Simulation summary

Q: What does HSE06@PBE give for GeSi5C6 (P3m1)?
A: The computed bandgap is 2.7 eV.

Q: What does GLLB-SC give for Ga2TeSe (P-3m1) (-1% biaxial strain in the (0001) plane)?
A: The computed bandgap is 1.0 eV.
When GaTe0.5Se0.5 (alloy, monoclinic, C2/m) is measured, the band gap is 1.8 eV (nanostructure, photoluminescence).

Task: estimate the PBE0 result for PbHgSSe (P3m1).
Answer: computed bandgap 1.5 eV

Task: estimate the GFN1-xTB (tight binding) result for ZrPtS2Se2 (P2/m) (remark: doubtful: it relaxed to a cell whose proportions differ from the given one's by over 8%).
Answer: computed bandgap 0.2 eV

Task: estimate the GFN1-xTB (tight binding) result for PtS2 (P-3m1) (+0.8% uniaxial strain along [1-100]) (remark: doubtful: so small a gap may close between the k-points).
Answer: computed bandgap 0.0 eV
When unstrained PtS2 (P-3m1) is measured, the band gap is 0.95 eV.

Q: What does GGA-PBEsol give for TlGaTi2S6 (Pmm2) (+1.6% biaxial strain in the (001) plane, other dimensions held) (remark: doubtful: the gap is so narrow that the bands may be crossed or inverted)?
A: The computed bandgap is 0.1 eV.

Q: What does r2SCAN0 give for CdZnTe2 (P3m1) (-0.5% biaxial strain in the (0001) plane)?
A: The computed bandgap is 2.5 eV.

Q: What does GGA-PBE give for B4NAs3 (R3m)?
A: The computed bandgap is 0.0 eV.